- CuHg<sub>2</sub>GaTeS<sub>3</sub> [#8]: DFT-PBEsol atomic volume 23.7 Å³ per atom
- TaVO<sub>5</sub> [#85]: TM (remark: doubtful: this method may have relaxed the cell to another structure than the given one) atomic volume 12.7 Å³ per atom; vs measured: TaVO5 (Pnma): volume 16.19 Å³/atom (diffraction)
- Li<sub>4</sub>SrAs<sub>2</sub> [#166]: DFT-r2SCAN atomic volume 19.2 Å³ per atom
- Rh5Ni4 [I4/mmm]: DFT-PBEsol atomic volume 12.3 Å³ per atom
- ordered Mg<sub>0.75</sub>Hg<sub>0.25</sub>Te [#215]: PET-OMat-S (machine-learned potential) atomic volume 35.1 Å³ per atom
- LuTi2Ir2 [Fmmm]: DFT-HSE06 atomic volume 18.8 Å³ per atom
- In<sub>2</sub>Ga<sub>4</sub>Te<sub>5</sub>Se [#8]: PET-OMAD-S+D3(BJ) (machine-learned potential) atomic volume 28.3 Å³ per atom
- Li<sub>3</sub>Tl<sub>2</sub>Br<sub>5</sub> [#12]: PET-OMat-S (machine-learned potential) atomic volume 28.9 Å³ per atom